First-principles data

Calculations on Nb substituting for Sb in costibite CoSbS (Pmn21) (1 in 8) with GGA-PBE yield an average DOS within approximately ±0.4 eV of the Fermi level of 0.206 states/eV per atom.
Calculations on a two-dimensional structure of SnBiSbSe4 with HSE yield a calculated band-gap energy of 0.33 eV.
With DFT-LDA, we obtain for a (11-20) slab of SnHfGe2 (R3m, no. 160) (6.5 Å film) (remark: doubtful: the cells may differ in a second way, such as a distortion that only some of them made, so their differences needn't come from the stated change) an average DOS within approximately ±0.2 eV of the Fermi level of 0.570 states/eV per atom.
With r²SCAN, we obtain for a film, in (110) orientation, of EuO (europium monoxide) (about 9 Å thick, with Y for the outermost Eu) (remark: doubtful) an average DOS within approximately ±0.2 eV of the Fermi level of 0.577 states/eV per atom and a near-EF spin polarization of 76.23 %.
Calculations on Ge2SnN4 (Pm, no. 6) with PET-OMAD-S (machine-learned potential) yield a VRH shear modulus G of 32.24 GPa, a Young's modulus (Voigt–Reuss–Hill average) of 87.52 GPa and a maximum zone-centre vibrational frequency of the computational cell of 860.5 cm-1.
With HSE06@PBE, we obtain for a neutral P-on-Al antisite defect (next to 3 As and 1 P) in ordered AlP0.5As0.5 (R3m, no. 160) (28-atom cell) a calculated largest gap near EF of 1.442 eV and a calculated HOMO-LUMO energy gap ΔEHL of 0.424 eV.
Calculations on Sn substituting for P (next to 1 Ga and 3 In) in InGaPAs (R3m, no. 160) (1 in 8) with DFT-LDA (remark: doubtful: it includes the strain energy of another functional's geometry) yield a substitution energy of 1.76 eV.
Calculations on a neutral Mg-on-Zn antisite defect in ordered Mg0.25Zn0.75O (P-43m, no. 215) (32-atom cell, from the pure elements) with GGA-PBE (remark: doubtful) yield a formation energy of -2.43 eV.
With revPBE, we obtain for Te substituting for I in TlI (thallium iodide) (Fm-3m, no. 225) (1 in 16) (remark: doubtful) a total magnetic moment per cell of 0.240 μ_B and a maximum local spin moment of 0.128 μ_B.
Calculations on PdTa2N3Br3 (Cm) with PBE+D3(BJ) yield a harmonic average of the effective mass of holes over crystal directions of 0.687 m_0.
When K2H6SnO6 (R-3) is measured, the volume is 10.55 Å³/atom (diffraction). Calculations on K2H6SnO6 (R-3, no. 148) with DFT-LDA yield a volume per atom of 9.5 Å3/atom.
Calculations on a neutral missing W atom in cubic tungsten trioxide (32-atom cell) with GGA-PBE yield a total magnetic moment per cell of 6 μ_B and a maximum local spin moment of 0.869 μ_B.
Calculations on HfTi2ZrO8 (P422, no. 89) with GGA-PBEsol yield a crystallographic density Dx of 6.615 g cm⁻³, an avg. NN distance rNN of 1.917 Å, an a-axis lattice constant of 5.048 Å, a length of lattice vector c of 4.861 Å, a Hf–neighbour distance averaged over the 4 closest atoms of 2.172 Å and a Ti–neighbour distance averaged over the 4 closest atoms of 1.864 Å.
When the (110) surface of GaP (F-43m) is measured, the surface energy is 1.9 J/m² (zinc-blende, (110) face). With PET-OMAD-S+D3(BJ) (machine-learned potential), we obtain for the (110) surface of zinc-blende GaP (F-43m) (11.7 Å film) a surface formation energy of 1.19 J/m2.
Calculations on a film, in (001) orientation, of ZrSi2 (zirconium disilicide) (about 9 Å thick, with Ti for the outermost Zr) with GGA-PBEsol yield an average DOS within approximately ±0.2 eV of the Fermi level of 0.418 states/eV per atom.
Calculations on I substituting for Se (site 2 of 3) in Mg2Hg2TeSe3 (R3m) (1 in 12) with r²SCAN (remark: doubtful: it includes the strain energy of another functional's geometry) yield a substitution energy of 0.44 eV.